| formula | symmetry | theory | result | experiment |
|---|---|---|---|---|
| orthoferrite YbFeO₃ | - | GGA-PBE | spin moment of ytterbium 0.55 μB; spin moment of iron 2.59 μB | - |
| Sr2YbNbO6 | P21/c | B3LYP | spin moment of ytterbium 0.98 μB | - |
| YbVO₄ | I4₁/amd, No. 141 | r2SCANh | spin moment of ytterbium 0.99 μB | - |
| NaYbP₂S₆ | P1̄, No. 2 | SCAN | spin moment of ytterbium 0.68 μB | - |
| spinel Yb₂CdS₄ | - | optB86b-vdW | spin moment of ytterbium 0.45 μB | - |
| KYbSiS₄ | P2₁, No. 4 | r²SCAN | spin moment of ytterbium 0.71 μB | - |
| K₆Yb₃P₅S₂₀ | C2/c, No. 15 | RPBE | spin moment of ytterbium 0.55 μB | - |
| pyrochlore Yb₂Ti₂O₇ | - | BEEF-vdW | spin moment of ytterbium 0.74 μB | ordered moment = 0.87 μB (for Yb, neutron powder diffraction) |